Computed values

crystal  space group  system  method  remark  result  experiment
InGaPAs  No. 25  ε_biax = -1.5% in the (001) plane  MACE-MPA-0+D3(BJ) (machine-learned potential)  -  lowest q = 0 optical phonon frequency ν_opt (minus sign if imaginary) 65.34 cm⁻¹  -
nickel zinc germanide (Ni3Zn3Ge2)  No. 25  -  r2SCAN+rVV10  -  mean atomic volume 12.5 Å³ per atom  -
Co2Cu3Al2  R3m  +1% biaxial strain in the (0001) plane  GGA-PBE  -  density of states N(E) averaged over approximately E_F ± 0.2 eV 0.727 states/eV per atom; spin polarization around the Fermi energy -48.59 %; maximum spin magnetic moment on a single atom 1.655 μ_B  -
tungsten diphosphide (WP2)  No. 205  -  GGA-PBEsol  doubtful: it includes the strain energy of another functional's geometry  relative energy vs. the C2/m polymorph 830.5 meV per atom  -
ScAuH2F2  No. 160  -  PET-MAD-S 1.6 (machine-learned potential)  doubtful: it includes the strain energy of another functional's geometry  E_form -1.59 eV per atom  -
cobalt silicide (Co3Si)  No. 194  ferromagnetic configuration  GGA-PBEsol  -  a-axis length 4.919 Å; cell length c 3.930 Å; crystallographic density D_x 8.264 g/cm3; nearest-neighbor distance averaged over all atoms 2.418 Å  Co3Si (P63/mmc): a = 4.98, c = 4.07 Å (powder)
elemental sodium (Na)  No. 229  -  GGA-PBE  -  density of states N(E) averaged over approximately E_F ± 0.2 eV 0.457 states/eV per atom; mean Fermi velocity ⟨v_F⟩ 10.87 10⁵ m/s; polycrystalline shear modulus in the Voigt-Reuss-Hill approximation 2.72 GPa; Hill Young's modulus E_H 7.30 GPa; elastic tensor component C11 8.59 GPa; elastic tensor component C12 7.26 GPa  shear modulus = 2.53 GPa (bcc, 298 K), Young's modulus = 6.8 GPa (bcc, 298 K), C11 = 7 GPa (single crystal, 300 K), C12 = 6.22 GPa (bcc, single crystal)
sodium lithium indium phosphide (Na2LiInP2)  No. 115  -  GGA-PBE  -  K_0 38 GPa  -
intermetallic IrCu5  No. 166  at a pressure of 3 GPa  GGA-PBEsol  -  density of states N(E) averaged over approximately E_F ± 0.2 eV 0.622 states/eV per atom  -
ordered Zr0.25Ti0.75Si  No. 47  -  TPSS  doubtful: it includes the strain energy of another functional's geometry  E_form -0.57 eV per atom  -
Ga2TeSe  P3m1  -  DFT-LDA  doubtful: the gap is so narrow that the bands may be inverted  CBM effective mass 0.06 m_0  -
ordered Hf0.5Ti0.5O2  No. 119  under uniaxial strain of +2% in the [001] direction, other dimensions fixed  GGA-PBEsol  without LO-TO splitting  highest Γ-point phonon frequency 670 cm⁻¹  -
intermetallic Ag4CuInSn2  No. 6  ε_biax = -2% in the (010) plane  GGA-PBEsol  -  mean atomic volume 19.3 Å³ per atom  -
CoNiGeSi  No. 4  -  GGA-PBE  -  a-axis length 4.565 Å; unit-cell parameter b 4.589 Å; cell length c 4.585 Å; crystallographic density D_x 7.552 g/cm3; nearest-neighbor distance averaged over all atoms 2.357 Å; β (conventional cell) 90.89 °  -
B3 aluminum monophosphide  -  -4.5% [110] uniaxial strain  PET-OMat-S (machine-learned potential)  -  mean atomic volume 20.4 Å³ per atom  -
intermetallic Na2MgSn  No. 194  ε_biax = +1.5% in the (0001) plane  mBJ  -  calculated min. direct gap 0.678 eV  -
HfTi2VSe8  P2/m  -  GGA-PBEsol  -  mean Se-site bond distance (CN = 3) 2.537 Å  -
Mn3S2Se  I-4m2  -  PET-OMat-S (machine-learned potential)  not the ground state  polycrystalline shear modulus in the Voigt-Reuss-Hill approximation 18.60 GPa; Hill Young's modulus E_H 49.78 GPa; elastic tensor component C11 82.26 GPa; elastic tensor component C12 27.15 GPa; elastic tensor component C13 44.23 GPa; elastic tensor component C33 66.54 GPa  -
hcp titanium  -  -  GGA-PBEsol  -  total density of states (TDOS) at E_F 0.963 states/eV per atom; relative energy vs. the P6/mmm polymorph 13.58 meV per atom  -
Ta5SbAs3  No. 8  ε_biax = +1% in the (001) plane  GGA-PBEsol  -  mean atomic volume 18.8 Å³ per atom  -
Pb3Nb2O8  C2  -  r²SCAN  -  mean atomic volume 16.2 Å³ per atom  -
Li2MnCo3O8  R3m  -  PET-OMat-S (machine-learned potential)  -  polycrystalline shear modulus in the Voigt-Reuss-Hill approximation 57.49 GPa; Hill Young's modulus E_H 147.6 GPa; elastic tensor component C11 237.2 GPa; elastic tensor component C12 84.62 GPa; elastic tensor component C13 57.33 GPa; elastic tensor component C33 170.9 GPa  -
4H-Ge  P63/mmc  +1% biaxial strain in the (0001) plane  Tersoff (force field)  -  strain-induced change in total energy 2.553 meV per atom; direction-averaged in-plane stress σ_ip (positive for tension) 1.776 GPa  -
lead lanthanum scandium oxide (PbLaScO4)  No. 107  under uniaxial strain of +3% in the [001] direction, other dimensions fixed  GGA-PBEsol  -  harmonic mean of the directional hole effective masses 0.781 m_0; strain-induced change in total energy 4.584 meV per atom; uniaxial tensile stress (negative in compression) 3.472 GPa  -
InAlPAs  No. 160  -  PET-OMat-S (machine-learned potential)  -  mean atomic volume 24.9 Å³ per atom  -
yttrium nickel boride (Y3Ni13B2)  No. 191  at a pressure of 4.5 GPa  DFT-LDA  -  density of states N(E) averaged over approximately E_F ± 0.4 eV 0.756 states/eV per atom; maximum spin magnetic moment on a single atom 0.001 μ_B  -
RuSi  P-6m2  -  rSCAN  -  mean atomic volume 13.3 Å³ per atom  -
GeSc2Se2Te2  No. 44  -  DFT-LDA  -  crystallographic density D_x 5.512 g/cm3; nearest-neighbor distance averaged over all atoms 2.675 Å; a-axis length 5.554 Å; unit-cell parameter b 5.649 Å; cell length c 11.05 Å; d_avg (Sc site to first-shell neighbours) 2.762 Å  -
In4Te2SeS  No. 156  P3m1 chemical order, 12% hetero-pairs  DFT-LDA  -  relative energy taking the P3m1 atomic ordering with 25% unlike-species pairs as zero -0.581 meV per atom  -
iridium disulphide (IrS2)  No. 62  -  PBE+D3(BJ)  -  mean atomic volume 16.6 Å³ per atom  volume = 16.54 Å³/atom (diffraction)
GeBiSbTe4  -  nanosheet  GGA-PBE  doubtful  ionization energy 5.21 eV  -
tungsten vanadium oxide (WVO4)  No. 7  using the TiVO4 cell parameters  GGA-PBEsol  -  nearest-neighbor distance averaged over all atoms 1.880 Å; mean W-site bond distance (CN = 6) 1.964 Å  -